Benchmark for TiRuSi (Ima2)

Volume: calculated: DFT (PBE) 14.31 Å³/atom; DFT (r2SCAN) 14.1 Å³/atom | experiment: 14.16 Å³/atom (diffraction)